PBEsol predicts that a neutral vacancy on the O sublattice (VO) (site 1 of 3) in ordered Ge₀.₂₅Si₀.₇₅O₂ [Cmmm] (24-atom cell, chemical potentials of the pure elements) has an E_form of 6.49 eV.
PBEsol predicts that the (010) surface of Pt2GeSi [P21/m] (7.3 Å film) has an average nearest-neighbor distance of 2.397 Å, a slab thickness d between the centres of the outermost atoms of 5.868 Å and a min. internuclear distance of 2.349 Å.
rev-vdW-DF2 gives a 2D form of SiC [P6̄m2] (3-layer) a CBM depth below vacuum of 3.56 eV. In experiments on SiC (4H, P63mc), the electron affinity is 3.2 eV.
PW91 gives hcp Cd an average DOS within approximately ±0.2 eV of the Fermi level of 0.277 states/eV per atom and a Fermi-surface average of vF of 11.90 10⁵ m/s.
PBEsol predicts that the (010) surface of Al2AsSb [Cm] (13.2 Å film) has an average DOS within approximately ±0.2 eV of the Fermi level of 0.433 states/eV per atom.
PBE predicts that a neutral vacancy on the Cd sublattice (VCd) (site 4 of 4) in Cd₄Hg₂SSe₅ [P3m1] (simulation box of 36 atoms) has an average outward relaxation of the first-neighbor shell around the defect of -0.166 Å and a maximum displacement of a host atom from its unrelaxed position of 0.251 Å.
r2SCAN gives a (110)-oriented surface of Th₃B₂C₃ [P2/m] (film thickness 13.0 Å) (remark: doubtful: it includes the strain energy of another functional's geometry) a surface energy per unit area of 1.08 J/m².
PBEsol gives MgCd₂HgSe₄ [Cm] a heat of formation of -0.63 eV atom⁻¹.
PBEsol predicts that ordered Hf₀.₂Zr₀.₈N [R3̄m] has an average DOS within approximately ±0.4 eV of the Fermi level of 0.332 states/eV per atom.
PBEsol predicts that Ta₂Nb₃CN₄ [I4/mmm] has a volume per atom of 10.6 Å³/atom.
r2SCAN gives a (110)-oriented surface of Fe₃Co₂Al [P4/mmm] (film thickness 3.9 Å) a vacuum work function of 4.74 eV.
SCAN predicts that a (110)-oriented surface of body-centered cubic Nb (film thickness 11.5 Å) has a vacuum work function of 4.61 eV. In experiments on the (110) surface of Nb (Im-3m), the work function is 4.63 eV ((110) face).
HSE06 gives a (001)-oriented surface of rock-salt PbSe (film thickness 15.4 Å) a VBM depth below vacuum of 4.69 eV.
PBEsol gives a (010)-oriented surface of MoFeAl₆ [C2/m] (film thickness 7.3 Å) (remark: doubtful) a vacuum work function of 4.47 eV.
r2SCAN predicts that a (001)-oriented surface of rock-salt AgCl [Fm3̄m] (film thickness 14.0 Å) (remark: doubtful: it includes the strain energy of another functional's geometry) has a surface energy per unit area of 0.25 J/m².
HSE03 predicts that a neutral vacancy on the Ga sublattice (VGa) (site 2 of 3) in ordered In₀.₄Ga₀.₆Sb [P1] (simulation box of 30 atoms) (remark: doubtful) has a total magnetization of the cell of 0.003 Bohr magnetons and a maximum spin magnetic moment on a single atom of 0.000 Bohr magnetons.